* cubic Co$_{2}$MnGe (space group Fm$\bar{3}$m, no. 225): rVV10 magnetic moment per atom 1.25 μB per atom [observed: saturation moment per atom 1.23 μB (Heusler)]
* zircon ErVO$_{4}$: PBEsol ΔH$_{f}$ -3.11 eV atom⁻¹
* CeRu₂Si₂ (space group I4/mmm): optB88-vdW cell volume per atom 17.2 Å³/atom [observed: volume 17.15 Å³/atom (diffraction)]
* tetragonal BaNd$_{2}$CuO$_{5}$ (space group P4/mbm, no. 127): r²SCAN ΔH$_{f}$ -2.86 eV atom⁻¹
* diaspore (AlO(OH)) (space group Pnma, no. 62): LAK elastic constant C$_{33}$ 250 GPa, elastic constant C$_{44}$ 101 GPa, elastic constant C$_{66}$ 129 GPa
* eta-carbide-type Ti$_{4}$Ni$_{2}$O: BEEF-vdW lattice parameter a 11.360 Å [observed: a = 11.3 Å (E9_3)]
* AlB2-type CrB$_{2}$: vdW-DF-cx cell volume per atom 7.6 Å³/atom [observed: volume 7.82 Å³/atom (diffraction)]
* perovskite YTiO3 (space group Pnma): HSEsol top Γ-point phonon frequency ν$_{max}$ with the long-range dipole-dipole (LO-TO) correction 700 cm^-1
* orthorhombic CuSO$_{4}$ (space group Pnma, no. 62): r²SCAN ΔH$_{f}$ -1.19 eV atom⁻¹ [observed: formation enthalpy -771.4 kJ/mol (orthorhombic)]
* alpha-As$_{2}$Te$_{3}$: revPBE (remark: it relaxed far from the starting structure) theoretical bandgap 0.52 eV [observed: band gap 1.0 eV (298 K)]
* Ba5Ta4O15 (space group P-3m1): HSE06+D3 total (electronic + ionic) dielectric constant 32.4 [observed: static permittivity 28 (powder, microwave resonator)]
* Ti$_{2}$AlN MAX phase: PBE0 lattice parameter a 2.960 Å, lattice constant c 13.553 Å [observed: a = 2.994, c = 13.61 Å (H phase, hexagonal)]
* monoclinic BiCdO$_{2}$Cl (space group P2$_{1}$/m, no. 11): r2SCAN0 ΔH$_{f}$ -1.35 eV atom⁻¹
* tetragonal SrAuSi$_{3}$ (space group I4mm, no. 107): revPBE+D3 speed of sound for longitudinal waves 4.88 km/s, transverse elastic wave velocity 2.66 km/s, Debye temperature T$_{D}$ 332 K [observed: Debye temperature 410 K (polycrystal, calorimetric, low-temperature specific heat)]
* zincblende HgSe (space group F$\bar{4}$3m, no. 216): r2SCAN, corrected for spin-orbit coupling theoretical bandgap 0.00 eV [observed: band gap 0.0 eV (zero-gap material)]
* cubic RbBH$_{4}$ (space group F$\bar{4}$3m, no. 216): r2SCANh lattice parameter a 6.931 Å